Computed values

| Crystal | Symmetry | System | Functional | V/N [Å^3/atom] | experiment |
|---|---|---|---|---|---|
| PbRe2O6 | R-3m | -1.2% uniaxial strain along [0001] | PET-MAD-S 1.6 (machine-learned potential) | 12.7 | - |
| AgSrSeBr | P4/nmm, no. 129 | - | PBEsol | 25.1 | - |
| TaNbN2 | P3m1 | at 2.5 GPa | PBEsol | 12.7 | - |
| In2Ga2NAs3 | Pm | +1% biaxial strain in the (100) plane | LDA | 21.7 | - |
| Ta3Nb3C2N4 | Pm | -0.5% biaxial strain in the (010) plane | PBE | 11.7 | - |
| Cd2Hg2SeSTe2 | Pmm2, no. 25 | - | LDA | 29.6 | - |
| SnO2 (tin dioxide) | P3121, no. 152 | - | PBE | 17.1 | SnO2 (P42/mnm): volume = 11.92 Å³/atom (diffraction) |
| Y2MgGeS6 | P-6m2, no. 187 | at a pressure of 2 GPa | PBE | 23.0 | - |
| NbWS2Te2 | P-6m2, no. 187 | - | r2SCAN+D3(BJ) | 22.1 | - |
| Sn2S2SeTe | P3m1, no. 156 | +2% (0001) biaxial strain | PBE+D3 | 26.7 | - |
| Sn2ZnMgO6 | Pmc21, no. 26 | - | SevenNet-l3i5+D3(BJ) (machine-learned potential) | 11.2 | - |
| SnZnTi2 | Pmmm, no. 47 | at a pressure of 1.5 GPa | PET-OMat-S (machine-learned potential) | 17.2 | - |